CdZnGa4O8 (F-43m), uniaxially strained by +1.2% along [110] by GGA-PBEsol → energy relative to the unstrained cell 0.811 meV/atom, uniaxial stress, positive in tension 2.105 GPa
NiCu (Pmmn) by GGA-PBEsol → density 9.382 g/cm³, mean distance to the nearest neighbour 2.453 Å
CaHgOS (P6_3mc) by LDA → computed smallest direct gap 0.674 eV
Ba2TiSnO6 (P4/mmm), pressure: 8 GPa by PBE+U → hole mass (harmonic mean over directions) 1.051 m_e
PbSn4Se5 (I4/mmm) by PET-OMAD-S (machine-learned potential) → shear modulus (Hill average) 21.91 GPa, Young's modulus (Hill average) 57.37 GPa, elastic constant C11 79.59 GPa, elastic constant C12 60.10 GPa, elastic constant C13 10.28 GPa, elastic constant C33 129.6 GPa
CoPt2Ni (Pmmm), -4.5% isotropic strain within the (001) plane by SevenNet-l3i5 (machine-learned potential) → energy relative to the unstrained cell 68.91 meV/atom, mean in-plane stress, positive in tension -17.83 GPa
NaIrSi3 (I4mm) by GGA-PBEsol → bulk modulus 104 GPa
fluorite-type Al2Cu (Fm-3m), +0.5% isotropic strain within the (111) plane by EAM (force field) → volume 15 Å³ per atom; vs observed: unstrained Al2Cu (I4/mcm): volume = 14.96 Å³/atom (diffraction)
K4NiBi2 (C222_1) by GGA-PBE → volume 40 Å³ per atom
NbCo2 (Fd-3m) by PET-OMat-S (machine-learned potential) → lowest optical phonon at the zone centre (negative if imaginary) 27.33 cm⁻¹
Ba3ZrRu2O9 (P6_3/mmc), -3.6% isotropic strain within the (0001) plane by GGA-PBEsol → volume 13 Å³ per atom; vs observed: unstrained Ba3ZrRu2O9 (P63/mmc): volume = 13.76 Å³/atom (diffraction)
Na2CoFeF6 (C2/m) by HSE03 → largest spin moment on one atom 3.456 μB
In2GaAlO6 (P-6m2), +1% isotropic strain within the (0001) plane by HSE → computed smallest direct gap 3.452 eV
L12 Au3Ni (Pm-3m), pressure: 2 GPa by EAM (force field) → volume 15 Å³ per atom
Cu3Co2Ni3 (P-4m2) by PET-OMat-S (machine-learned potential) (remark: without LO-TO splitting) → highest zone-center phonon 278 cm⁻¹
ordered CdSe0.5Te0.5 (P3m1), +2.4% isotropic strain within the (0001) plane by PET-OMAD-S+D3(BJ) (machine-learned potential) → energy relative to the unstrained cell 8.121 meV/atom, mean in-plane stress, positive in tension 1.773 GPa